Computed values

* rhombohedral CoPSe₃ (space group R-3, No. 148): rev-vdW-DF2 average volume per atom 19.8 Å^3/atom
* trigonal Al₂Cu (space group P-3m1, No. 164), (11-20) plane strained biaxially by +3%: DFT (PBEsol) density of states within about 0.2 eV of the Fermi energy 0.255 states/eV per atom, ⟨vF⟩ 10.31 10⁵ m/s, strain energy 14.57 meV atom⁻¹, average in-plane stress (σxx + σyy)/2 (tensile > 0) 5.184 GPa
* trigonal AgPdCuBi (space group P3m1, No. 156): DFT (PBEsol) average volume per atom 18.4 Å^3/atom
* tetragonal Ir₂Pd (space group I4/mmm, No. 139), (001) plane strained biaxially by -1.6%: DFT (PBEsol) (remark: without LO-TO splitting) highest-frequency Γ mode without LO–TO splitting 196 cm-1
* MgCd2SeTe2 (space group P3m1): HSE06@PBE calculated E_gap 1.63 eV
* rhombohedral HgPbO₃ (space group R32, No. 155): SevenNet-l3i5 (machine-learned potential) min. optical phonon freq. at Γ (imag. as negative) 34.25 cm-1
* monoclinic NbW₂VSi₅ (space group Cm, No. 8): DFT (PBEsol) average volume per atom 13.8 Å^3/atom
* tetragonal Sr₂RuSnO₆ (space group I4/m, No. 87), (100) plane strained biaxially by -1%: MACE-MPA-0 (machine-learned potential) (remark: not the ground state) strain energy 2.002 meV atom⁻¹, average in-plane stress (σxx + σyy)/2 (tensile > 0) -2.451 GPa
* FeAsI (space group Pmn21): DFT (r2SCAN) min. optical phonon freq. at Γ (imag. as negative) 103.5 cm-1
* tetragonal MgCu₆Zn (space group P4/mmm, No. 123), (110) plane strained biaxially by +1.6%: DFT (PBEsol) density of states within about 0.2 eV of the Fermi energy 0.297 states/eV per atom, strain energy 4.027 meV atom⁻¹, average in-plane stress (σxx + σyy)/2 (tensile > 0) 3.564 GPa
* cubic WNiAl₂ (space group Fm-3m, No. 225), in the unit cell of NbNiAl₂: DFT (LDA) magnetization M 0.00 Bohr magnetons per atom
* simple cubic antimony: DFT (PBE) compression modulus 55 GPa [lab value: Sb (R-3m): bulk modulus 41.1 GPa (298 K)]
* tetragonal ruthenium sesquisilicide, uniaxial ε_[001] = -4.5%, ε⊥ = 0: DFT (PBEsol) uniaxial tensile stress (negative in compression) -18.49 GPa
* tetragonal GeGa₂S₄ (space group I-4m2, No. 119): DFT (PBE) density of states within about 0.2 eV of the Fermi energy 0.223 states/eV per atom
* monoclinic RuCu (space group C2/m, No. 12): DFT (LDA) (remark: doubtful: it includes the strain energy of another functional's geometry) formation energy from the elements 0.27 eV per atom
* trigonal Ga₆PAs₅ (space group P3m1, No. 156): MACE-MPA-0 (machine-learned potential) G_VRH 34.43 GPa, E_VRH 88.74 GPa, C11 117.2 GPa, C12 51.70 GPa, C13 35.81 GPa, C33 150.4 GPa
* monoclinic hafnium oxide, (001)-plane biaxial strain: +2.4%, cell clamped out of plane: DFT (PBE) direction-averaged hole mass mh (harmonic mean) 2.301 m_0
* tetragonal MnFeCo (space group I4mm, No. 107), under +2.25% shear between [100] and [001]: DFT (PBEsol) (remark: doubtful) density of states within about 0.2 eV of the Fermi energy 1.488 states/eV per atom, ⟨vF⟩ 2.548 10⁵ m/s, degree of spin polarisation around EF -26.37 %, maximum site-projected spin moment 1.770 μB
* hexagonal Al₂SeS (space group P-6m2, No. 187): GW (G₀W₀@PBE) calculated E_gap 2.13 eV
* In3Ga2Sb5 (space group Cm): DFT (r2SCAN) length of lattice vector a 14.95 Å, b 4.516 Å, unit cell dimension c 11.07 Å, ρ_calc 5.570 g/cc, nearest-neighbor distance averaged over all atoms 2.730 Å, angle β between the conventional lattice vectors a and c 119.4 °
* monoclinic Sn₂STe (space group C2/m, No. 12): PET-OMat-S (machine-learned potential) formation energy from the elements -0.33 eV per atom
* In3GaSb4 (space group P-43m): MACE-MPA-0 (machine-learned potential) average volume per atom 34.4 Å^3/atom
* trigonal SnCd₂Se₂Te (space group P3m1, No. 156), at p = 4.5 GPa: DFT (PBEsol) density of states within about 0.2 eV of the Fermi energy 0.153 states/eV per atom
* Hf3ZrO8 (space group Amm2): DFT (LDA) calculated E_gap 4.25 eV
* orthorhombic ditungsten carbide (W₂C) (space group Pbcn, No. 60), under uniaxial strain of +1.6% in the [001] direction: PET-MAD-S 1.6 (machine-learned potential) average volume per atom 12.5 Å^3/atom
* α-Sn (space group Fd-3m): PW91 average volume per atom 36.4 Å^3/atom [lab value: volume 34.19 Å³/atom (diffraction)]
* MgZnO2 (space group R3m): rSCAN formation energy from the elements -2.30 eV per atom
* rhombohedral MgCdSnGeO₆ (space group R3, No. 146), (0001) plane strained biaxially by +1.5%: DFT (PBEsol) average volume per atom 11.2 Å^3/atom
* wolframite-type magnesium tungstate (space group P2/c, No. 13), (100)-plane biaxial strain: +1.6%, cell clamped out of plane: DFT (PBEsol) total (electronic + ionic) dielectric constant 14.8 [lab value: unstrained MgWO4 (P2/c): static permittivity 18 (298 K, eps22 component, 5-500 kHz)]
* tetragonal La₂CoO₄ (space group I4/mmm, No. 139), (001)-plane biaxial strain: +2%, cell clamped out of plane: DFT (PBEsol) density of states within about 0.2 eV of the Fermi energy 0.442 states/eV per atom, degree of spin polarisation around EF -60.65 %, maximum site-projected spin moment 1.595 μB, strain energy 10.27 meV atom⁻¹, average in-plane stress (σxx + σyy)/2 (tensile > 0) 6.527 GPa [lab value: unstrained La2CoO4 (phase not stated): ordered moment 2.9 μB (single crystal, for Co, same in both magnetic phases, not corrected for zero-point reduction, neutron diffraction)]
* tetragonal HfTiN₂ (space group P4/mmm, No. 123): DFT (LDA) average volume per atom 10.3 Å^3/atom
* SnSi2Ge3 (space group P3m1), +1% uniaxial strain along [0001], other dimensions held: B3LYP calculated E_gap 1.05 eV